Computed values

orthorhombic InN₃ScY (No. 44) / GGA-PBE / cell parameter a 3.345 Å / cell length b 4.746 Å / length of lattice vector c 9.936 Å / calculated density 6.121 g/cc / average nearest-neighbor distance 2.310 Å / minimum interatomic distance 2.268 Å
NbS2 (P63/mmc), neutral N interstitial, 24-atom cell, Nb-rich / PET-OMat-S (machine-learned potential) (remark: doubtful: it includes the strain energy of another functional's geometry) / defect formation energy 2.00 eV
L11 CuNi / GGA-PBEsol / ⟨vF⟩ 3.467 10⁵ m/s
tetragonal aluminum orthophosphate (AlPO₄) (No. 82) / GGA-PBEsol / electron effective mass m* 0.55 mₑ
monoclinic Mo₂ReS₄TaTe₄ (No. 6) / r2SCAN+rVV10 / density of states within about 0.4 eV of the Fermi energy 0.297 states/eV per atom
hexagonal SeTeW (No. 186), two-dimensional (2D) nanosheet, 1 layer thick / r2SCAN+rVV10 (remark: doubtful: it includes the strain energy of another functional's geometry) / ΔHf -0.23 eV per atom
trigonal SeTe₂Zn₃ (No. 156), (112̄0)-oriented surface, 8.5 Å thick film / GGA-PBE / EA 3.68 eV
cubic strontium difluoride (No. 225), (111)-oriented surface, 13.3 Å thick film / HSE / IP 9.30 eV [experimental value: SrF2 (Fm-3m): ionisation energy 10.96 eV (printed as work function, Fermi energy plus half the gap)]
ScVTa2O8 (Imm2) / RPBE (remark: doubtful) / density of states within about 0.4 eV of the Fermi energy 0.261 states/eV per atom / electron spin polarization in an energy window around EF 99.66 %
trigonal Pb₂SeSnTe₂ (No. 164) / MACE-MPA-0 (machine-learned potential) / volume 32.8 A^3/atom
rhombohedral Ba₄O₆Zr (No. 167) / GGA-PBEsol / calculated density 6.167 g/cc / average nearest-neighbor distance 2.358 Å / cell parameter a 10.34 Å / length of lattice vector c 12.86 Å / Zr–neighbour distance averaged over the 6 closest atoms 2.130 Å
sulvanite copper niobium sulfide, neutral Cu antisite on the Nb site, periodic cell with 32 atoms / GGA-PBEsol / mean radial shift ⟨Δr⟩ of the defect's first neighbours (negative if inward) -0.046 Å / largest displacement magnitude among host-lattice atoms 0.069 Å
tetragonal Ru₂TaTi (No. 123), (110)-oriented surface, 8.8 Å thick film / PET-MAD-S 1.6 (machine-learned potential) / surface energy per unit area 2.47 J/m^2
rhombohedral ordered Mg₀.₈Zn₀.₂O (No. 166), Sb-for-Zn substitution, 1 out of 4 / r²SCAN / cell parameter a 3.003 Å / length of lattice vector c 37.44 Å / doped-site bond distance d_avg, averaged over the 6 nearest neighbours 2.312 Å / lattice volume change on a per-atom basis 4.334 %
wurtzite indium(III) phosphide (No. 186), (101̄0)-oriented surface, 3.6 Å thick film / revPBE+D3(BJ) / calculated minimum direct energy gap 1.978 eV [experimental value: InP (P63mc): band gap 1.42 eV (nanostructure, 300 K, photoluminescence)]
rhombohedral CdPbSSe (No. 160), (112̄0)-oriented surface, 6.3 Å thick film / BLYP / EA 3.42 eV
tetragonal CrFe₂Hf (No. 123), Zr-for-Hf substitution, doped with 25% zirconium / GGA-PBE / density of states within about 0.4 eV of the Fermi energy 1.186 states/eV per atom
monoclinic ClNOs₂P₂ (No. 7), (010)-oriented surface, 11.2 Å thick film / SevenNet-l3i5+D3(BJ) (machine-learned potential) / surface energy per unit area 0.35 J/m^2
Bi₃SbSe₃Te₃, I-for-Se substitution (next to 3 Bi) in a sheet, 1 out of 6 / r²SCAN (remark: doubtful) / net magnetic moment of the simulation cell (spin only) 0.333 Bohr magnetons / largest atomic spin magnetic moment 0.028 Bohr magnetons
CdPb3O4 (P4mm), sheet, 1 layer / PBE+D3(BJ) (remark: doubtful) / EA 2.57 eV
orthorhombic CsPbBr3 (Pnma), (010) surface, 4.5 Å film / DFT-LDA / IP 6.30 eV [experimental value: CsPbBr3 (Pnma): ionisation energy 5.8 eV (film)]
orthorhombic nickel monosilicide (NiSi) (No. 59), (010)-oriented surface, 8.2 Å thick film / GGA-PBE (remark: doubtful: it includes the strain energy of another functional's geometry) / surface energy per unit area 1.64 J/m^2
cubic ordered Ba₀.₅Sr₀.₅Hf₀.₅Ti₀.₅O₃ (No. 216), neutral Sr antisite on the Ba site, periodic cell with 40 atoms / HSE / calculated largest spacing between adjacent energy levels near the Fermi level 3.965 eV / calculated occupied-unoccupied gap 3.965 eV
cubic manganese metal (Mn) (No. 225), (111)-oriented surface, 14.0 Å thick film / PET-MAD-S 1.6 (machine-learned potential) / surface energy per unit area 2.98 J/m^2
Al (I4/mmm) / GGA-PBEsol / density of states within about 0.4 eV of the Fermi energy 0.396 states/eV per atom / Voigt–Reuss–Hill shear modulus 31.82 GPa / polycrystalline Young's modulus (Hill) 84.53 GPa / elastic stiffness c11 133.9 GPa / elastic stiffness c12 55.51 GPa / elastic stiffness c13 62.31 GPa [experimental value: Al (Fm-3m): shear modulus 26 GPa (typical value); Al (face-centered cubic, Fm-3m): Young's modulus 71 GPa]
rock salt zirconium mononitride, C-for-N substitution, 1 out of 16 / GGA-PBE / density of states within about 0.4 eV of the Fermi energy 0.313 states/eV per atom
orthorhombic CaMnO₆SrTi (No. 47) / GGA-PBEsol (remark: doubtful: the cell and its end members may not have kept one structure) / mixing enthalpy with respect to P4/mmm Sr₂TiMnO₆ and P4/mmm Ca₂TiMnO₆ 1.804 meV per atom
monoclinic S₄SnZr (No. 10), two-dimensional (2D) nanosheet, 1 layer thick / rev-vdW-DF2 / IP 6.75 eV
rhombohedral FTeY (No. 166), neutral vacant Y site (next to 6 Te), 24-atom supercell, elemental reference states / optB88-vdW (remark: doubtful) / defect formation energy 5.28 eV
Ge4Si (C2/m), (100) surface, 5.7 Å film, hydrogen-capped / GGA-PBE (remark: doubtful: it includes the strain energy of another functional's geometry) / surface formation energy with respect to the bulk and H₂ molecules 0.410 J/m^2
InGaSeTe (Cm) / GLLB-SC / hole effective mass mh* harmonically averaged over directions 0.224 mₑ
monoclinic ordered WS₁.₅Se₀.₅ (No. 8) / HSE06@PBE / calculated energy band gap 1.30 eV